Computed values

r2SCAN+rVV10 run on Co₂MnNb₄Se₁₂ (C2/m, #12) finished: volume per atom = 21.3 Å³ per atom
r²SCAN run on Sc₂CuGa₃ (Pmm2, #25) finished: volume per atom = 17.0 Å³ per atom
r2SCAN+rVV10 run on BaCa₃Br₈ (R-3m, #166) finished: volume per atom = 34.3 Å³ per atom
r²SCAN run on Fr₂In₂(Te₄O₁₀)(TeO₃)₂ (P-1, #2) finished: volume per atom = 18.7 Å³ per atom
r²SCAN run on apatite-type NaSr₃Y(PO₄)₃F (P-3, #147) finished: volume per atom = 13.3 Å³ per atom
r2SCAN+rVV10 run on C₁₂H₃₂Er₂O₂₂ (P-1, #2) finished: volume per atom = 8.4 Å³ per atom
r2SCAN+rVV10 run on Ba₂Y₃Te₆ (C2/m, #12) finished: volume per atom = 37.1 Å³ per atom
r2SCAN+rVV10 run on Ba7As4O (C2/m) finished: volume per atom = 36.1 Å³ per atom
r²SCAN run on Sr₃Ni₄Ir₂ (C2/m, #12) finished: volume per atom = 20.0 Å³ per atom
r²SCAN run on CaLaCo (Cmcm) finished: volume per atom = 31.3 Å³ per atom
r2SCAN+rVV10 run on Ba₂ScNpSe₆ (P2₁/c, #14) finished: volume per atom = 29.1 Å³ per atom
r2SCAN+rVV10 run on BaGa₄Se₇ (Pc, #7) finished: volume per atom = 26.2 Å³ per atom [experimental value: volume 26.01 Å³/atom (93 K, diffraction)]